lead bromide (space group Pnma, #62), using the PbCl<sub>2</sub> cell parameters | GGA-PBEsol | static relative permittivity 26; vs experiment: unstrained PbBr2 (C23, Pnma): static permittivity = 30 (at 0.5 to 1 MHz)
Pt2P (space group Fm-3m) | GGA-PBEsol (remark: doubtful: the cell is unstable against strain in DFT) | elastic stiffness coefficient c<sub>11</sub> 115.3 GPa | elastic stiffness coefficient c<sub>12</sub> 268.4 GPa | elastic stiffness coefficient c<sub>44</sub> 36.25 GPa
ordered Sn<sub>0.5</sub>Ge<sub>0.5</sub> (space group Cm, #8) | PET-OMat-S (machine-learned potential) | atomic volume 24 Å3/atom
ordered In<sub>0.5</sub>Ga<sub>0.25</sub>Al<sub>0.25</sub>P (space group R3m, #160), uniaxially strained by +2.4% along [11-20] | TPSS | electron band mass 0.11 m0
2H-silicon carbide (space group P6<sub>3</sub>mc, #186), +2.4% strain along [1-100], no Poisson relaxation | GW (G0W0 from PBE) | computed bandgap 3.1 eV; vs experiment: unstrained SiC (2H, P63mc): band gap = 3.2 eV
tungsten sulfoselenide, 2D sheet | GGA-PBEsol (remark: doubtful) | ionisation energy 5.1 eV
rock-salt tin telluride (space group Fm-3m, #225) | DFT-LDA | bulk modulus 49 GPa; vs experiment: bulk modulus = 45.7 GPa (cubic, single crystal, 80 K, from single-crystal elastic constants)
ordered Hf<sub>0.5</sub>Ti<sub>0.5</sub>Si (space group P2<sub>1</sub>/m, #11) | r²SCAN | computed bandgap 0.0 eV
titanium tantalum niobium oxide (TiTa<sub>2</sub>NbO<sub>8</sub>) (space group Cmmm, #65) | vdW-DF-cx | computed bandgap 0.0 eV
indium niobate (space group P2/c, #13), [001], [010] shear strain component = +5.4% | GGA-PBE (remark: doubtful) | electron band mass 1.13 m0
Si<sub>8</sub>CGe<sub>7</sub> (space group Amm2, #38), uniaxially strained by -2% along [100] | GFN1-xTB (tight binding) | atomic volume 21 Å3/atom
C11b tungsten disilicide, uniaxially strained by -2% along [100] | LAK | atomic volume 13 Å3/atom; vs experiment: unstrained WSi2 (I4/mmm): volume = 13.48 Å³/atom (diffraction)
A15 Ta<sub>3</sub>Si (space group Pm-3n, #223) | GGA-PBE | atomic volume 17 Å3/atom
ordered HfSnS<sub>3.5</sub>Se<sub>0.5</sub> (space group Cm, #8) | PBE0 | computed smallest direct gap 1.752 eV
Ni<sub>3</sub>Cu<sub>3</sub>Sn<sub>2</sub> intermetallic (space group Pm, #6), uniaxially strained by +1.5% along [001] | MACE-MPA-0 (machine-learned potential) | strain energy 1.108 meV/atom | longitudinal stress in uniaxial tension (+) or compression (−) 1.681 GPa
PbSi<sub>5</sub>N<sub>8</sub> (space group R-3m, #166) | GGA-PBE (remark: without LO-TO splitting) | highest Γ-point phonon frequency 856 1/cm